With PET-OMat-S (machine-learned potential), we obtain for kesterite copper manganese tin sulfide a volume per atom of 20.6 Å³/atom. With MACE-MPA-0 (machine-learned potential), we obtain for Co2Au2In3Al3 (space group Pm) a volume per atom of 17.9 Å³/atom. With PET-OMat-S (machine-learned potential), we obtain for monoclinic BGaIn2N4 (space group #8) a volume per atom of 12.1 Å³/atom. With CHGNet 0.3.0 (machine-learned potential), we obtain for Ta2O5 (space group Pmmn) (-1% biaxial strain in the (001) plane) a volume per atom of 14.0 Å³/atom. When unstrained Ta2O5 (Pmmm) is measured, the volume is 12.73 Å³/atom (diffraction). Calculations on tetragonal GeO8Si2Zr (space group #119) with DFT-PBE yield a volume per atom of 10.5 Å³/atom. Calculations on tetragonal AuCs2I6Sb (space group #123) with DFT (r2SCAN) yield a volume per atom of 43.4 Å³/atom. Calculations on monoclinic Fe2MnNi (space group #12) with DFT-PBEsol (remark: doubtful) yield a volume per atom of 10.4 Å³/atom. With PET-MAD-S 1.6 (machine-learned potential), we obtain for trigonal Cd2SeTe (space group #156) (biaxial ε_∥ = -1.5%, (11-20) plane) a volume per atom of 31.6 Å³/atom. With DFT-PBEsol, we obtain for α-GaHO2 (space group #62) (-0.75% strain applied along the [010] axis) a volume per atom of 8.1 Å³/atom. When unstrained GaHO2 (Pnma) is measured, the volume is 8.22 Å³/atom (293 K, diffraction). Calculations on orthorhombic BeBrI (space group #46) (biaxial ε_∥ = -1.2%, (001) plane) with r²SCAN+D3(BJ) yield a volume per atom of 30.6 Å³/atom. With DFT-PBEsol, we obtain for cubic Ga2LiPd (space group #225) a volume per atom of 14.1 Å³/atom. Measurements on it find a volume of 13.87 Å³/atom (diffraction). With DFT-PBEsol, we obtain for YSc2Al3N6 (space group C2/m) (+1% biaxial strain in the (001) plane) a volume per atom of 10.6 Å³/atom. With rVV10, we obtain for CoPS3 (space group C2) (remark: not the ground state) a volume per atom of 18.0 Å³/atom. Calculations on trigonal As2B2GaSb (space group #156) with PET-OMAD-S (machine-learned potential) yield a volume per atom of 18.0 Å³/atom. With DFT (r2SCAN), we obtain for trigonal C2HfSi (space group #156) (biaxial ε_∥ = -1.5%, (11-20) plane) a volume per atom of 12.8 Å³/atom. With GFN1-xTB (tight binding), we obtain for Ga5AlP5Sb (space group P3m1) a volume per atom of 23.3 Å³/atom.